PdSnSe₂ (R3̄m, #166); PBEsol; volume per atom: 20.8 Å3/atom
MnPbSeTe (P4mm, #99); rVV10+SOC (remark: not the ground state); net magnetization: 1.24 μB per atom
Si₂Ge₃C (Imm2, #44); r2SCAN; N(E) within ~0.2 eV of E_F: 0.025 states/eV per atom; Voigt–Reuss–Hill shear modulus: 78.09 GPa; Hill-averaged Young's modulus: 187.0 GPa; isotropic Poisson ratio (VRH): 0.197; H_V (empirical estimate): 11.79 GPa; v_L (polycrystal): 6.836 km s⁻¹
RbBaAgVSe₄ (I4̄, #82); PET-OMat-S (machine-learned potential); heat of formation: -0.96 eV atom⁻¹
MgHfIrZn (F-43m), on the lattice of MgTiIrZn; optPBE-vdW; N(E) within ~0.2 eV of E_F: 0.534 states/eV per atom; average electron speed at the Fermi level: 4.949 10⁵ m/s
Sn₂SiGe₅ (Cm, #8), +3% (001) biaxial strain; r2SCAN; lowest zone-centre optic mode frequency (negative when imaginary): 53.69 cm-1
LaPt4Zn (Cmmm); r2SCAN; volume per atom: 18.3 Å3/atom
Nb2Ta4Mo3 (P-3m1); PET-OMAD-S (machine-learned potential); Voigt–Reuss–Hill shear modulus: 45.31 GPa; Hill-averaged Young's modulus: 126.1 GPa; C11: 248.8 GPa; C12: 163.4 GPa; C13: 167.5 GPa; C33: 254.1 GPa
Ba₂Se₃ (Cmc2₁, #36); MS1; volume per atom: 33.9 Å3/atom
HfZrO4 (Pc); HSE06; computed electronic band gap: 5.47 eV
Hf₂NbCN₂ (I4mm, #107); PET-OMat-S (machine-learned potential); C44: 118.9 GPa; isotropic Poisson ratio (VRH): 0.258; v_L (polycrystal): 6.275 km s⁻¹; polycrystalline shear wave velocity: 3.585 km s⁻¹; Debye temperature from elastic constants: 521.9 K
Li₂GaBSe₄ (I4̄, #82); r2SCAN; total (electronic + ionic) dielectric constant: 8.1
Ca₂CuAl₇ (P4mm, #99); PET-OMAD-S (machine-learned potential); volume per atom: 19.6 Å3/atom
Zn₃Se₂Te (Imm2, #44); PBEsol; volume per atom: 24.1 Å3/atom
LiAg3O2 (Pn-3m); MACE-MPA-0 (machine-learned potential); volume per atom: 15.0 Å3/atom; vs measured: LiAg3O2 (Ibam): volume 14.10 Å³/atom (diffraction)
W3Ir (Pm-3n), on the lattice of Cr3Ir; SevenNet-0 (machine-learned potential); lowest zone-centre optic mode frequency (negative when imaginary): 117.9 cm-1